r²SCAN run on BaTa2O6 (P4/m) finished: net magnetic moment μ = 0.00 μB per atom
r²SCAN run on Ca32Ti7WN32 (P1), (111) slab finished: E_surf = 1.08 J/m2
r²SCAN run on Ca11Al14O32 (C2), (110) slab finished: E_surf = 1.34 J/m2
r2SCAN+rVV10 run on ZnInAsTe (Pmn21), neutral Zn vacancy (remark: unsure) finished: vacancy-induced change in total magnetic moment = 0.00 μB
DD-r2SCANH with spin-orbit coupling run on TlAg7Ga8O16 (P1) finished: calculated energy gap = 2.78 eV
evGW0 run on Ti3Sn5S12 (Pm) finished: calculated energy gap = 1.25 eV
r2SCAN+D4 run on As2Se6S (C2/m), (201) slab finished: E_surf = 0.33 J/m2
r²SCAN run on BaAgZn (P-6m2) finished: net magnetic moment μ = 0.00 μB per atom
HSE06, of the electrons alone, at long wavelengths run on Zn3Mo2O9 (P21/m) finished: double refraction = 0.034, refractive index = 1.776
r2SCAN with the RPA's correction run on CaF2-type NiSi2 finished: mean formation energy of a set of vacancies (RPA-corrected) = 0.65 eV
r²SCAN run on ZrTi2C2 (R-3m), dilute Cr solute finished: solution enthalpy ΔH_sol of chromium = 1.18 eV, ΔH_sol(Cr) at saturation = 1.18 eV, Cr solute misfit volume ΔV = -2.6 Å³
r²SCAN run on Chevrel-phase AgMo6Se8, (11-20) slab finished: E_surf = 0.41 J/m2
r2SCAN+rVV10 run on LaNiI (P63/mmc) finished: heat of formation = -0.95 eV per atom
r²SCAN run on Zr3N2 (R-3c), (01-12) slab finished: E_surf = 2.00 J/m2
r²SCAN run on ThAu2Al2 (P4/nmm), (100) surface finished: work function φ = 4.16 eV
the study of doping limits (r2SCAN, against HSE06's band edges) run on La3NbO7 (Cmcm) finished: n-type doping limit below the CBM = 0.08 eV, p-type Fermi level limit above E_v = 1.47 eV
HSE run on Ba2BiInS5 (Cmc21) finished: calculated direct band gap = 2.81 eV, calculated SOC-corrected band gap = 2.08 eV, theoretical density = 5.06 g/cm3, energy relative to competing phases = -13 meV/atom; vs experimental value: optical gap 1.55 eV (powder, 298 K, diffuse reflectance), density 5.118 g/cm³ (single crystal, 293 K, X-ray density, single-crystal X-ray diffraction)
r²SCAN run on Hf2Ni2Pd (I4/mmm), (110) slab (remark: on (110), O next to Hf, H to Hf and Pd) finished: dissociation barrier of adsorbed H2O (r2SCAN) = 0.22 eV, r2SCAN saddle-point energy for H2O dissociation = -0.868 eV
r²SCAN run on MnCo2Ga4 (Immm), neutral Mn vacancy, Mn-rich finished: formation energy E_f = 0.32 eV
PBEsol ΔSCF, scaled to measurement run on LaAg(CO3)2 (C2/c) finished: estimated lowest 4f→5d absorption energy of Ce³⁺ = 3.72 eV
r²SCAN run on ScNiP (Pnma), (100) slab, nonmagnetic calculation finished: work function φ = 2.56 eV
RPA, on RPBE's structures run on FeB-type YPt (Pnma), (100) surface finished: E_ads(H) from the RPA = -0.29 eV
r²SCAN run on Ca6BiO8 (Fm-3m) finished: calculated energy gap = 0.00 eV
r2SCAN+rVV10 run on OsSb16Si16Te47 (P1) finished: volume per atom = 31.4 Å^3/atom